{"compound": "Cs2TlMoCl6", "space_group": "Fm-3m", "method": "HSE06", "calculated minimum direct band gap [eV]": 3.71}
{"compound": "Ho3Tm5N8", "space_group": "R-3m", "method": "HSE06", "remark": "4f levels left out", "calculated minimum direct band gap [eV]": 0.96}
{"compound": "Rb3ErNb2O8", "space_group": "P-3m1", "method": "r2SCAN", "remark": "4f levels left out", "calculated minimum direct band gap [eV]": 5.00}
{"compound": "Na2Cr2SiSe6", "space_group": "C2/m", "method": "HSE06", "calculated minimum direct band gap [eV]": 2.12}
{"compound": "Eu2OsH6", "space_group": "Fm-3m", "method": "HSE06", "calculated minimum direct band gap [eV]": 2.13}
{"compound": "Tl3La2AcS6", "space_group": "C2/m", "method": "HSE06", "calculated minimum direct band gap [eV]": 3.00, "bandgap calculated with spin–orbit coupling (SOC) [eV]": 2.64, "calculated smallest same-k valence-to-conduction gap with SOC [eV]": 2.85}
{"compound": "BaSrMgSe3", "space_group": "Pnma", "method": "HSE06", "calculated minimum direct band gap [eV]": 2.90, "bandgap calculated with spin–orbit coupling (SOC) [eV]": 2.81}
{"compound": "Cs2CaTa2O7", "space_group": "I4/mmm", "method": "HSE06", "calculated minimum direct band gap [eV]": 4.24, "bandgap calculated with spin–orbit coupling (SOC) [eV]": 3.55, "calculated smallest same-k valence-to-conduction gap with SOC [eV]": 4.15}
{"compound": "MgTe", "space_group": "I4/m", "method": "HSE06", "calculated minimum direct band gap [eV]": 3.30, "bandgap calculated with spin–orbit coupling (SOC) [eV]": 3.11, "calculated smallest same-k valence-to-conduction gap with SOC [eV]": 3.11, "measured": "MgTe (F-43m): band gap 3.6 eV; MgTe (phase not stated): band gap 3.49 eV"}
{"compound": "Cs2RbRh3F12", "space_group": "R-3m", "method": "HSE06", "calculated minimum direct band gap [eV]": 3.24, "bandgap calculated with spin–orbit coupling (SOC) [eV]": 3.08, "calculated smallest same-k valence-to-conduction gap with SOC [eV]": 3.08}
{"compound": "LiBa3TcO6", "space_group": "C2/c", "method": "r2SCAN", "calculated minimum direct band gap [eV]": 0.16}
{"compound": "NaLaUS4", "space_group": "Imma", "method": "HSE06", "calculated minimum direct band gap [eV]": 2.36}
{"compound": "C9H5ClCrO3", "space_group": "P212121", "method": "r2SCAN+rVV10", "calculated minimum direct band gap [eV]": 3.08}
{"compound": "BaAg(SO4)2", "space_group": "P-1", "method": "HSE06", "calculated minimum direct band gap [eV]": 2.16}
{"compound": "C14H12CoN4O5", "space_group": "C2/m", "method": "HSE06", "calculated minimum direct band gap [eV]": 2.12}
{"compound": "SiP2Se6", "space_group": "R3", "method": "r2SCAN+rVV10", "calculated minimum direct band gap [eV]": 1.41}
{"compound": "nickel phosphate (Ni3(PO4)2)", "space_group": "P2_1/c", "method": "HSE06", "calculated minimum direct band gap [eV]": 4.71}
{"compound": "TlCuMnS2", "space_group": "I-4m2", "method": "HSE06", "calculated minimum direct band gap [eV]": 2.14, "bandgap calculated with spin–orbit coupling (SOC) [eV]": 1.93}
{"compound": "Li3TbY2Se6", "space_group": "C2/m", "method": "HSE06", "remark": "4f levels left out", "calculated minimum direct band gap [eV]": 2.96}
{"compound": "C15H12O4", "space_group": "P21", "method": "r2SCAN+rVV10", "calculated minimum direct band gap [eV]": 1.95}
{"compound": "KTl2UI6", "space_group": "R3", "method": "r2SCAN+U", "calculated minimum direct band gap [eV]": 2.45, "bandgap calculated with spin–orbit coupling (SOC) [eV]": 1.96}
{"compound": "C4H9ClN2", "space_group": "C2/c", "method": "r2SCAN+rVV10", "calculated minimum direct band gap [eV]": 4.72}
{"compound": "PbHSe", "space_group": "P2_1/c", "method": "r2SCAN+rVV10", "calculated minimum direct band gap [eV]": 1.58, "bandgap calculated with spin–orbit coupling (SOC) [eV]": 1.12}
{"compound": "Rb2Cd2TeO6", "space_group": "C2/m", "method": "HSE06", "calculated minimum direct band gap [eV]": 3.35, "bandgap calculated with spin–orbit coupling (SOC) [eV]": 3.31, "calculated smallest same-k valence-to-conduction gap with SOC [eV]": 3.35}
{"compound": "CsPuSnTe3", "space_group": "P2_1/m", "method": "HSE06", "calculated minimum direct band gap [eV]": 1.33}
{"compound": "silver fluorosulfate (AgSO3F)", "space_group": "P2_1", "method": "HSE06", "calculated minimum direct band gap [eV]": 4.56, "bandgap calculated with spin–orbit coupling (SOC) [eV]": 4.35}
{"compound": "K2Y2HfSe6", "space_group": "C2/m", "method": "r2SCAN+rVV10", "calculated minimum direct band gap [eV]": 2.39, "bandgap calculated with spin–orbit coupling (SOC) [eV]": 1.76}
{"compound": "Sr2UO2N2", "space_group": "I4/mmm", "method": "r2SCAN", "calculated minimum direct band gap [eV]": 1.27, "bandgap calculated with spin–orbit coupling (SOC) [eV]": 0.86}
{"compound": "Ca(SH)Cl", "space_group": "C2/m", "method": "HSE06", "calculated minimum direct band gap [eV]": 5.10, "bandgap calculated with spin–orbit coupling (SOC) [eV]": 5.02}
{"compound": "K3CuS2", "space_group": "R-3c", "method": "HSE06", "calculated minimum direct band gap [eV]": 3.47, "bandgap calculated with spin–orbit coupling (SOC) [eV]": 3.35}
{"compound": "LaTaN3", "space_group": "Cm", "method": "HSE06", "calculated minimum direct band gap [eV]": 2.39, "bandgap calculated with spin–orbit coupling (SOC) [eV]": 2.33, "calculated smallest same-k valence-to-conduction gap with SOC [eV]": 2.38}
{"compound": "cadmium metaphosphate (CdP2O6)", "space_group": "P2_12_12_1", "method": "HSE06", "calculated minimum direct band gap [eV]": 5.81, "bandgap calculated with spin–orbit coupling (SOC) [eV]": 5.79}